ordered Ge₀.₈₇₅Si₀.₁₂₅ (Cm, #8); GGA-PBEsol; lowest optical phonon at the zone centre (negative if imaginary) 59.86 cm⁻¹
Ca₃Al₂As₄ (C2/c, #15), -2.4% biaxial strain in the (010) plane; GGA-PBEsol; lowest optical phonon at the zone centre (negative if imaginary) 77.60 cm⁻¹
alpha-PbO2-type GeO2 (Pbcn), +1.5% biaxial strain in the (001) plane, other dimensions held; r²SCAN; lowest optical phonon at the zone centre (negative if imaginary) 189.2 cm⁻¹; mean electronic relative permittivity 4.229; long-wavelength refractive index (mean over directions) 2.056 [measured: unstrained GeO2 (P42/mnm): electronic permittivity = 4.4 (along c); unstrained GeO2 (phase not stated): refractive index = 2.016 (at 589 nm, 6-coordinate polymorph)]
LaAg₂Al₂ (I4/mmm, #139), at 6 GPa; GGA-PBEsol; lowest optical phonon at the zone centre (negative if imaginary) 68.11 cm⁻¹
Co2AgAl (P3m1), +1% uniaxial strain along [1-100]; r²SCAN; lowest optical phonon at the zone centre (negative if imaginary) 68.77 cm⁻¹
NbW₄MoC₆ (P6̄m2, #187); PET-OMat-S (machine-learned potential); lowest optical phonon at the zone centre (negative if imaginary) 69.94 cm⁻¹
K₂H₂S (C2/c, #15); GGA-PBEsol; lowest optical phonon at the zone centre (negative if imaginary) -110.6 cm⁻¹; mean electronic relative permittivity 3.370; long-wavelength refractive index (mean over directions) 1.836
CN (Pnnm), +1% uniaxial strain along [010], other dimensions held; GGA-PBEsol; lowest optical phonon at the zone centre (negative if imaginary) 290.9 cm⁻¹
CuVO₃ (Cm, #8); GGA-PBEsol; lowest optical phonon at the zone centre (negative if imaginary) 101.9 cm⁻¹
ordered Cd₀.₇₅Zn₀.₂₅S₀.₇₅Te₀.₂₅ (R3m, #160); GGA-PBEsol; lowest optical phonon at the zone centre (negative if imaginary) 46.32 cm⁻¹
TaTiMo₄ (P3̄m1, #164); PET-OMat-S (machine-learned potential); lowest optical phonon at the zone centre (negative if imaginary) 146.5 cm⁻¹
zinc-blende ZnTe, +0.75% shear strain between [110] and [001]; GGA-PBEsol; lowest optical phonon at the zone centre (negative if imaginary) 181.4 cm⁻¹; mean lattice thermal conductivity at 300 K 23.04 W/(m K); mean lattice thermal conductivity at 300 K with a single isotope of each element 24.37 W/(m K) [measured: unstrained ZnTe (F-43m): thermal conductivity = 18 W/(m K) (300 K)]
Sc₂HfIr₂ (P3̄m1, #164); MACE-MPA-0 (machine-learned potential); lowest optical phonon at the zone centre (negative if imaginary) 104.2 cm⁻¹
Cs₂MgPbTe₄ (I4̄2m, #121); r²SCAN; lowest optical phonon at the zone centre (negative if imaginary) 39.88 cm⁻¹
γ-SrRh₂As₂, +3.6% uniaxial strain along [001]; HSE; lowest optical phonon at the zone centre (negative if imaginary) 88.89 cm⁻¹
TaC (P6̄2m, #189); GGA-PBEsol; lowest optical phonon at the zone centre (negative if imaginary) 97.49 cm⁻¹